| Formula | Symmetry | Case | Theory | Remark | Result | experiment |
|---|---|---|---|---|---|---|
| CaY$_{2}$HfAs$_{4}$ | P2/m, #10 | neutral Y vacancy (site 1 of 2), relative to the pure elements, supercell of 32 atoms | MS-B86bl | doubtful: it includes the strain energy of another functional's geometry | defect formation energy 5.43 eV | - |
| CaZnGa$_{3}$ | I$\bar{4}$m2, #119 | - | DFT (PBEsol) | - | single-crystal elastic constant C33 147.2 GPa; single-crystal elastic constant C44 43.42 GPa; ν$_{VRH}$ 0.245; speed of sound (longitudinal, polycrystalline) 4.553 km/s; polycrystalline transverse sound velocity 2.647 km/s; Debye temperature (elastic) 329.2 K | - |
| CuAl$_{8}$(110) slab | I4/mmm, #139 | 11.9 Å thin film | DFT (r2SCAN) | - | density of states within about 0.2 eV of the Fermi energy 0.364 states/eV per atom | - |
| Ga$_{4}$B$_{3}$P$_{7}$ | Cm, #8 | neutral P vacancy (site 5 of 7), relative to the pure elements, supercell of 42 atoms | PET-OMat-S (machine-learned potential) | - | defect formation energy 2.54 eV | - |
| HfPd2Ag | P4/mmm | - | DFT (PBEsol) | - | lowest Γ-point phonon frequency excluding acoustic modes (imaginary reported as negative) 101.2 1/cm | - |
| MgMoO4 | C2/c | - | r2SCAN+D3(BJ) | - | ΔE$_{f}$ -2.46 eV/atom | MgMoO4 (C2/m): formation enthalpy -1400 kJ/mol, or -2.419 eV/atom (298 K, Kubaschewski's thermochemical tables) |
| GeC | P63/mmc | neutral H interstitial, 36-atom cell | r2SCAN+rVV10 | - | largest displacement of a host atom 0.205 Å | - |
| Ti$_{3}$Pd$_{5}$ | Ibam, #72 | - | DFT (r2SCAN) | - | unit-cell parameter a 5.410 Å; unit-cell edge length b 10.90 Å; lattice parameter c 8.269 Å | - |
| Ca$_{4}$Ag$_{2}$Ga | R$\bar{3}$m, #166 | - | DFT (PBEsol) | without LO-TO splitting | maximum zone-center phonon frequency (no LO-TO splitting) 197 1/cm | - |
| MgCd$_{4}$Hg$_{3}$S$_{8}$ | P3m1, #156 | neutral Cd vacancy (site 2 of 4), supercell size: 48 atoms | GAM | doubtful: the moment doesn't fit the electron count, so bands are partly filled on this k-mesh | calculated largest energy gap near the Fermi level 0.751 eV; calculated E$_{gap}$ (HOMO-LUMO) 0.000 eV | - |
| Ta$_{4}$Ru(100) slab | I4/m, #87 | 10.8 Å thin film | DFT (r2SCAN) | - | work function φ 3.82 eV | - |
| Pb$_{4}$CdTe$_{5}$ | Immm, #71 | - | hybrid DFT (HSE06) | - | unit-cell parameter a 4.537 Å; unit-cell edge length b 6.473 Å; lattice parameter c 22.65 Å; mass density 7.886 g/cm³; average nearest-neighbour interatomic distance 3.157 Å; average distance between Te and its 6 nearest neighbours 3.217 Å | - |